First-principles data

## Sr2HfTiO6 (space group Pmm2)
PBE results
ρ_calc: 6.177 g/cc
mean nearest-neighbour distance: 2.103 angstrom
unit-cell parameter a: 4.055 angstrom
b lattice parameter: 8.016 angstrom
cell length c: 4.115 angstrom
average of the 8 shortest interatomic distances from the Sr site: 2.795 angstrom

## Co3Cu2 (space group Immm, No. 71), uniaxial strain ∥ [100]: -1.6%
LDA results
N(E) within ~0.2 eV of EF: 1.085 states/eV per atom
spin polarization ratio near the Fermi energy: -64.54 %
largest local spin magnetic moment μ_spin: 1.449 μ_B
strain energy per atom: 2.352 meV per atom
uniaxial stress σ (positive in tension): -4.318 GPa

## TaN (space group P63/mmc)
WC results
N(E) within ~0.2 eV of EF: 0.258 states/eV per atom
mean Fermi speed: 4.930 10⁵ m/s

## InAlNSb (space group Cm), -2% biaxial strain in the (010) plane
PET-MAD-S 1.6 (machine-learned potential) results
volume per atom: 19.5 Å3/atom

## rutile GeO2 (space group P42/mnm), -4.5% uniaxial strain along [001], other dimensions held
GLLB-SC results
calculated minimum vertical band gap: 4.167 eV
lab value: unstrained GeO2 (rutile, P42/mnm): optical gap 5.35 eV (direct-allowed transition)

## CuInW2O8 (space group C2/c, No. 15), -1% (001) biaxial strain
PET-OMAD-S (machine-learned potential) results
volume per atom: 11.4 Å3/atom
lab value: unstrained CuInW2O8 (C2/c): volume 11.68 Å³/atom (diffraction)

## Co2PF (space group R-3m, No. 166)
MS2 results
N(E) within ~0.2 eV of EF: 0.655 states/eV per atom
mean Fermi speed: 2.823 10⁵ m/s

## Ca4AsI5 (space group I4/mmm, No. 139)
PBE+D3(BJ) results
E_form: -1.69 eV per atom